Computed values

At the PET-OMAD-S+D3(BJ) (machine-learned potential) level, TiHfS4 in P3m1 shows a formation energy of -1.56 eV per atom.
At the GGA-PBEsol level, Ga2AsCl in Pmn2_1, orthorhombic shows a transverse speed of sound in a polycrystal of 1.604 km/s and an elastic Debye temperature of 180.8 K.
According to PBE0@PBE, β-platinum(II) iodide in P2_1/c, monoclinic (+4.5% shear strain between [100] and [010]) has a computed band gap of 2.34 eV.
At the r2SCAN meta-GGA level, Lu2ScAlO6 in I4/m, tetragonal (at 4 GPa) shows a computed band gap of 4.13 eV.
At the PET-MAD-S 1.6 (machine-learned potential) level, ZrTa5CN5 in P3m1, trigonal shows a bulk modulus of 258 GPa.
According to GGA-PBEsol, SiC in P3m1 (-1.5% biaxial strain in the (0001) plane) has an energy relative to the unstrained cell of 9.248 meV/atom and a mean in-plane stress, positive in tension of -9.545 GPa.
According to WC, YInGa2O6 in R3 (on the lattice of ScInGa2O6) has a computed band gap of 2.60 eV.
At the GGA-PBE level, MgO in Fm-3m (-2.4% biaxial strain in the (001) plane) shows a static dielectric constant of 10.5. When unstrained MgO (Fm-3m) is measured, the static permittivity is 10 (298 K).
According to DFT-LDA, LaScN2 in P4/mmm, tetragonal (on the lattice of LaLuN2) (remark: doubtful: differences from other cells or methods may come from unequal k-meshes, smearings or other settings; without LO-TO splitting) has a highest zone-center phonon of 455 cm⁻¹.
According to r2SCAN+SOC, ferroelectric lithium tantalate (+0.8% uniaxial strain along [0001]) has a volume of 10.5 Å³ per atom. Experiment gives unstrained LiTaO3 (R3c) a volume of 10.56 Å³/atom (diffraction).
According to PET-OMat-S (machine-learned potential), Hg2Be3S2Se3 in R3m has a volume of 20.8 Å³ per atom.
According to GGA-PBE, YCo5 in P6/mmm, hexagonal (+2.25% biaxial strain in the (0001) plane, other dimensions held) has a computed band gap of 0.00 eV.
According to WC, Y4Se3 in R-3m, rhombohedral has a density of states within about 0.2 eV of the Fermi level of 0.580 states/eV per atom.
According to PET-OMAD-S (machine-learned potential), B2 RuTi (remark: without LO-TO splitting) has a highest zone-center phonon of 215 cm⁻¹.
According to r2SCAN+D3(BJ), In2Ga2SSe3 in P3m1, trigonal (+2% biaxial strain in the (0001) plane) has a hole mass (harmonic mean over directions) of 0.306 m_e, an energy relative to the unstrained cell of 6.559 meV/atom and a mean in-plane stress, positive in tension of 1.905 GPa.
At the GGA-PBEsol level, MnIrGa2 in P4/mmm, tetragonal shows a magnetic moment of 0.57 μB per atom.
According to r2SCAN meta-GGA, orthorhombic germanium monosulfide has a computed band gap of 1.32 eV. Measurements on GeS (Pnma) find a band gap of 1.8 eV (300 K).
According to rev-vdW-DF2, Sn2SiS4 in P2_1/c, monoclinic (+1.5% uniaxial strain along [010]) has a volume of 24.3 Å³ per atom.
According to r2SCAN+rVV10, titanium orthosilicate in Cmmm, orthorhombic (remark: doubtful: it includes the strain energy of another functional's geometry) has a formation energy of -3.15 eV per atom.
At the SevenNet-0 (machine-learned potential) level, CrMoO6 in P4/mmm shows a bulk modulus of 150 GPa.
According to r2SCAN meta-GGA, RuCoNi2Ge4 in Pm, monoclinic has a volume of 13.6 Å³ per atom.
At the DFT-LDA level, a sheet of VSe2 (remark: doubtful) shows a density of states within about 0.2 eV of the Fermi level of 0.782 states/eV per atom and a largest spin moment on one atom of 0.261 μB.
At the r2SCAN meta-GGA level, Sr2VAs2O9 in Cc, monoclinic shows a largest spin moment on one atom of 1.050 μB.
According to GGA-PBE, SrTi2HfO6 in R32, rhombohedral (at 6 GPa) has a magnetic moment of 0.13 μB per atom.